Simulation summary

CrInO2 in R-3m
functional: HSE06
calculated band gap Eg: 0.00 eV

Ni4Hf3Ge2Si2 in Immm
functional: r²SCAN
calculated band gap Eg: 0.00 eV

Ag3NbS4 in Pmn21
functional: HSE06
calculated band gap Eg: 2.03 eV

AlVO4 (aluminum vanadate) in C222_1
functional: GW (G₀W₀@r²SCAN)
calculated band gap Eg: 6.47 eV

Mo2O3 (molybdenum(III) oxide) in R-3c
functional: HSE06
calculated band gap Eg: 2.80 eV

C16H14N4NiO6S4 in P-1
functional: HSE06
calculated band gap Eg: 2.42 eV

BaK4H6 in Cmcm
functional: HSE06
calculated band gap Eg: 3.87 eV

KNa2TlCl6 in R3
functional: HSE06
calculated band gap Eg: 3.75 eV

PaTl2I2Br4 in C2/m
functional: HSE06
calculated band gap Eg: 3.09 eV

Ga2PbS4 in Fddd
functional: HSE06
calculated band gap Eg: 3.24 eV
lab value: band gap = 2.38 eV (orthorhombic)

TcTlF6 in R-3m
functional: HSE06
calculated band gap Eg: 1.82 eV

kesterite-type copper zinc germanium sulfide
functional: HSE06
calculated band gap Eg: 1.91 eV
lab value: band gap = 2.25 eV (single crystal, spectroscopic ellipsometry at room temperature)

Ir2Ca3Si3 in Cmcm
functional: HSE06
calculated band gap Eg: 0.00 eV

Ti2MoS4 in C2/m
functional: HSE06
calculated band gap Eg: 0.58 eV

Zn2MgNa2Se4 in C2/m
functional: HSE06
calculated band gap Eg: 2.42 eV

PuSrO2Cl in P2_1/m
functional: HSE06
calculated band gap Eg: 2.24 eV